formula, symmetry, case, method, remark, result, experiment
HfSn3O8, C2/m, on the lattice of HfTi3O8, PBE, -, hole mass (harmonic mean over directions) 2.123 m_e, -
TaTiBa2O6, P4/mmm, P = 12 GPa, PBE, -, calculated band gap 0.0 eV, -
ZrMoSe2Te2, -, two-dimensional crystal, LDA, -, density of states within about 0.2 eV of the Fermi level 0.624 states/eV per atom; largest spin moment on one atom 0.000 μB, -
NiSb2, Pnnm, +0.8% biaxial strain in the (010) plane, r²SCAN, -, lattice constant a 5.252 Å; lattice constant b 6.286 Å; lattice constant c 3.888 Å; density 7.820 g/cm³; mean distance to the nearest neighbour 2.542 Å; shortest distance from Sb to its first shell of neighbours 2.542 Å, "NiSb2 (Pnnm): a = 5.182, b = 6.317, c = 3.84 Å (diffraction, on the paper's own axes); unstrained NiSb2 (marcasite, Pnnm): density 7.979 g/cm³ (298 K)"
WTiO5, Pmn2_1, -2.4% equibiaxial strain in (001), r²SCAN, -, lattice constant a 3.701 Å; lattice constant b 3.780 Å; lattice constant c 12.85 Å; density 5.760 g/cm³; mean distance to the nearest neighbour 1.809 Å; shortest distance from O to its first shell of neighbours 1.727 Å, -
barium manganite, P6_3mc, ferromagnetic, PBE, -, net moment 0.6 μB per atom, -
PtCoO2, R-3m, +0.75% biaxial strain in the (11-20) plane, PBEsol, -, lattice constant c 17.84 Å; density 11.69 g/cm³; mean distance to the nearest neighbour 1.917 Å; shortest distance from Pt to its first shell of neighbours 1.999 Å; longest distance from Pt to its first shell of neighbours 1.999 Å; strain normal to the (11-20) plane -0.617 %, "unstrained PtCoO2 (delafossite 3R, R-3m): c = 17.808 Å (300 K, hexagonal setting, x-ray diffraction)"
GaInSSe, P-6m2, -, PBE+D3(BJ), -, lattice constant a 3.807 Å; lattice constant c 16.11 Å; density 4.853 g/cm³; mean distance to the nearest neighbour 2.509 Å, -
Heusler FeCo2In, Fm-3m, -1.5% biaxial strain in the (001) plane, PBEsol, -, net moment 1.3 μB per atom, -
PbRh4As, R-3m, -, PBEsol, -, energy of formation 0.0 eV per atom, -
K2AgInCl6, Fm-3m, -, HSE06, -, calculated smallest direct gap 2.313 eV, -
anatase titanium dioxide, -, -, HSE06, -, calculated band gap 3.6 eV, "band gap 3.2 eV (anatase, bulk)"
PbSi3C4, P3m1, "uniaxial [11-20] strain of +1.5%, laterally clamped", PBE, -, lowest optical phonon at the zone centre (negative if imaginary) 90.84 cm⁻¹, -
CoB2SnO6, R-3, -, PBE+U, -, net moment 0.3 μB per atom, "saturation moment per atom 0.213 μB (powder, in a saturating field, 1.8 K, saturation magnetization in fields up to 14 T)"
PbSi3, C2/m, with the lattice vectors of SnSi3, r²SCAN, doubtful, density of states within about 0.2 eV of the Fermi level 0.030 states/eV per atom, -
MoSSe, P-6m2, [1-100]–[11-20] shear strain: +1.8%, GLLB-SC, -, calculated band gap 1.0 eV, "MoSSe (P3m1): optical gap 1.68 eV (film, 1 layer, photoluminescence)"